compound; symmetry; case; method; remark; volume per atom [Å3/atom]; observed
RuGe; Pm-3m; -1.2% uniaxial strain along [001]; LDA; -; 13.1; -
InGaSb₂; P3m1, #156; at 1.5 GPa; r²SCAN+D3(BJ); -; 30.4; -
Cu3Au-type Pt₃Mn; -; no spin; GGA-PBE; -; 14.5; Pt3Mn (Pm-3m): volume 14.83 Å³/atom (diffraction)
Mg₂Ni₃Ga; R-3m, #166; +3% uniaxial strain along [1-100]; SevenNet-l3i5 (machine-learned potential); -; 14.1; -
HgIn; R-3m; +1.2% biaxial strain in the (0001) plane; r²SCAN; doubtful: the k-mesh, or the interpolation on it, may be too coarse; 25.9; unstrained HgIn (R-3m): volume 24.12 Å³/atom (diffraction)
Zn₃Hg₃Se₂Te₄; P3m1, #156; -; GGA-PBEsol; -; 29.2; -
SnGeSi2O8; P1; -0.5% biaxial strain in the (001) plane; PET-MAD-S 1.6 (machine-learned potential); -; 15.1; -
TiTaN₂; P3m1, #156; +0.8% biaxial strain in the (0001) plane; PET-MAD-S 1.6 (machine-learned potential); -; 12.5; -
RbNa₂CrO₃; Pnma, #62; -; PBE+U; -; 16.2; -
AlB₅N₆; R3, #146; at 2 GPa; CHGNet 0.3.0 (machine-learned potential); -; 6.6; -
Pb₂ZrTiO₆ (PZT 50/50); P4mm, #99; -1% uniaxial strain along [100]; GGA-PBE; -; 14.4; -
bromargyrite (silver bromide); -; -; SevenNet-l3i5 (machine-learned potential); -; 25.1; volume 24.04 Å³/atom (diffraction)